HfGe3Si2N8 (R3m, #160) by PBEsol -> static k value 17.7
AgAlSe2 (silver aluminum selenide) (P63/mmc, #194) by PBEsol (remark: doubtful) -> static k value 11.0
Ba2AlGa3O8 (P1) by PBEsol -> static k value 14.4
LaLuO3 (lanthanum lutetium oxide) (Pnma, #62), uniaxial strain ε = -1% along [100] by r2SCAN -> static k value 32.7; vs lab value: unstrained LaLuO3 (perovskite, Pnma): static permittivity 22 (single crystal)
BaThF6 (Fm-3m) by PBEsol -> static k value 5.3
K2PbSnCl6 (potassium lead tin chloride) (R3, #146) by PBEsol -> static k value 24.8
InBAl3N5 (R3m) by PBEsol (remark: doubtful) -> static k value 14.7
K2AgF3 (Immm) by PBEsol -> static k value 10.7
LN-type ZnTiO3, uniaxial strain ε = +0.8% along [1-100] by PBEsol -> static k value 38.0; vs lab value: unstrained ZnTiO3 (ilmenite, R-3): static permittivity 19 (ceramic, microwave, 10 GHz)
SiGeO4 (P1, #1), under biaxial strain of -0.5% in the (100) plane by r2SCAN -> static k value 5.2
Cs2PbCl2At2 (I4/mmm), at 3 GPa by r2SCAN -> static k value 8.3
10H-ZnS, under biaxial strain of +1.5% in the (11-20) plane by r2SCAN -> static k value 8.7; vs lab value: unstrained ZnS (F-43m): static permittivity 8.9 (300 K, oscillator fit to infrared reflectivity)